Calculations on L12 PtAu3 (#221) with DFT (LDA) (remark: doubtful) yield an average DOS within approximately ±0.4 eV of the Fermi level of 0.428 states/eV per atom.
With SCAN, we obtain for α-Ta an average DOS within approximately ±0.4 eV of the Fermi level of 1.250 states/eV per atom, a direction-averaged Drude plasma frequency of 9.320 eV and an orientation-averaged ρλ product of 4.075 10⁻¹⁶ Ω m². Measurements on it find a plasma energy of 7.2 eV (295 K, Drude fit).
Calculations on B on the N site (B_N) (next to 6 Ti) in Ti2ZrCN2 (#156) (25% B) with DFT-PBEsol yield an average DOS within approximately ±0.4 eV of the Fermi level of 0.321 states/eV per atom.
With DFT (LDA), we obtain for Pd on the Ni site (Pd_Ni) (next to 4 Co, 4 Fe and 4 Ni) in MnFeCo3Ni3 (#99) (8.33% Pd) an average DOS within approximately ±0.4 eV of the Fermi level of 1.367 states/eV per atom, a DOS spin polarization near E_F of -10.86 %, a net spin magnetisation per cell of 44.97 μ_B and a maximum local spin moment of 2.663 μ_B.
With DFT-r2SCAN, we obtain for In on the Al site (In_Al) in WAl12 (#204) (1 in 24) an average DOS within approximately ±0.4 eV of the Fermi level of 0.310 states/eV per atom.
Calculations on Al substituting for Sn in HfSnS4 (C2/m) (25% Al) with PBE+D3(BJ) (remark: doubtful) yield an average DOS within approximately ±0.4 eV of the Fermi level of 0.221 states/eV per atom.
Calculations on Sb on the S site (Sb_S) (site 5 of 7) in W3NbS7Se (#156) (14.3% Sb) with LDA (VWN) yield an average DOS within approximately ±0.4 eV of the Fermi level of 0.351 states/eV per atom.
With LAK, we obtain for a substitutional Cu impurity (Cu_Pd) in Pd (12.5% Cu) an average DOS within approximately ±0.4 eV of the Fermi level of 1.278 states/eV per atom.
Calculations on Si on the Al site (Si_Al) (site 1 of 5) in Co2NiCu2Al5 (#99) (20% Si) with AM05 yield an average DOS within approximately ±0.4 eV of the Fermi level of 0.423 states/eV per atom and a DOS spin polarization near E_F of 1.52 %.
With DFT-PBEsol, we obtain for Co2FeSi (#225) (remark: doubtful) an average DOS within approximately ±0.4 eV of the Fermi level of 0.802 states/eV per atom and a DOS spin polarization near E_F of -49.09 %.
Calculations on C substituting for N (site 2 of 3) in HfNb5N6 (P-6m2) (16.7% C) with vdW-DF-C09 yield an average DOS within approximately ±0.4 eV of the Fermi level of 0.276 states/eV per atom.
With DFT-PBEsol, we obtain for Au4Ga7Al (Amm2) an average DOS within approximately ±0.4 eV of the Fermi level of 0.285 states/eV per atom.
With r2SCAN+rVV10, we obtain for a neutral missing Se atom (V_Se) (site 3 of 4) in NbWMo2Se8 (#187) (36-atom cell) an average DOS within approximately ±0.4 eV of the Fermi level of 0.268 states/eV per atom.
Calculations on Ge substituting for Si (4-fold site) in CoNiSi4 (R-3m) (6.25% Ge) with DFT-r2SCAN yield an average DOS within approximately ±0.4 eV of the Fermi level of 0.184 states/eV per atom.
With DFT-PBEsol, we obtain for a neutral Al antisite on the Co site (Al_Co) in Rh2CoNiAl4 (#123) (32-atom cell) an average DOS within approximately ±0.4 eV of the Fermi level of 0.452 states/eV per atom, a DOS spin polarization near E_F of 2.63 % and a maximum local spin moment of 0.328 μ_B.
Calculations on HfNbCN (#160) with rev-vdW-DF2 yield an average DOS within approximately ±0.4 eV of the Fermi level of 0.323 states/eV per atom.
With DFT (LDA), we obtain for neutral H in an interstitial position (H_i) in RuB2-type OsB2 (24-atom cell) an average DOS within approximately ±0.4 eV of the Fermi level of 0.234 states/eV per atom.
Calculations on Li4CuFeCl8 (C2/m) with DFT-PBEsol yield an average DOS within approximately ±0.4 eV of the Fermi level of 0.300 states/eV per atom, a DOS spin polarization near E_F of -51.91 % and a maximum local spin moment of 3.606 μ_B.
With PBE+D3(BJ), we obtain for a neutral missing W atom (V_W) in NbW2MoS8 (#187) (36-atom cell) an average DOS within approximately ±0.4 eV of the Fermi level of 0.241 states/eV per atom.
With DFT-r2SCAN, we obtain for a neutral missing In atom (V_In) in L21 LuAu2In (32-atom cell) an average DOS within approximately ±0.4 eV of the Fermi level of 0.398 states/eV per atom.
With DFT-PBEsol, we obtain for Cd substituting for Mn in MnTe (P-3m1) (1 in 18) an average DOS within approximately ±0.4 eV of the Fermi level of 0.428 states/eV per atom, a DOS spin polarization near E_F of -0.83 %, a net spin magnetisation per cell of 4.801 μ_B and a maximum local spin moment of 3.941 μ_B.
Calculations on Ga on the Si site (Ga_Si) (next to 4 Ge) in ordered Sn0.1Ge0.7Si0.2 (#160) (25% Ga) with DFT (LDA) yield an average DOS within approximately ±0.4 eV of the Fermi level of 0.123 states/eV per atom.
Calculations on NbCr2 (#194) with optB88-vdW yield an average DOS within approximately ±0.4 eV of the Fermi level of 1.114 states/eV per atom.
Calculations on ZrPtSiGe (Pmm2) with DFT-r2SCAN yield an average DOS within approximately ±0.4 eV of the Fermi level of 0.452 states/eV per atom.
With DFT-PBE, we obtain for Ga on the Sn site (Ga_Sn) in Ti6BSn2 (#189) (1 in 6) an average DOS within approximately ±0.4 eV of the Fermi level of 0.869 states/eV per atom.
With SCAN, we obtain for B on the Si site (B_Si) (next to 1 Ge and 3 Si) in SnGeSi (#156) (25% B) an average DOS within approximately ±0.4 eV of the Fermi level of 0.193 states/eV per atom.
Calculations on a neutral missing In atom (V_In) (next to 6 In and 6 Zr) in ZrTiInC (#187) (32-atom cell) with DFT-PBEsol yield an average DOS within approximately ±0.4 eV of the Fermi level of 0.452 states/eV per atom.
With RPBE, we obtain for PdIrCo3 (#10) an average DOS within approximately ±0.4 eV of the Fermi level of 1.116 states/eV per atom, a DOS spin polarization near E_F of -47.23 % and a maximum local spin moment of 1.935 μ_B.
With DFT-PBEsol, we obtain for a neutral missing Ta atom (V_Ta) in TaNbCN (#156) (36-atom cell) an average DOS within approximately ±0.4 eV of the Fermi level of 0.532 states/eV per atom.
Calculations on TaTi2C2Si (P-6m2) with DFT-PBE yield an average DOS within approximately ±0.4 eV of the Fermi level of 0.369 states/eV per atom.
Calculations on Ti2Cu (I4/mmm) with DFT-PBEsol yield an average DOS within approximately ±0.4 eV of the Fermi level of 0.774 states/eV per atom.
Calculations on a neutral missing P atom (V_P) in In4NPAs2 (#160) (32-atom cell) with DFT-PBEsol yield an average DOS within approximately ±0.4 eV of the Fermi level of 0.160 states/eV per atom.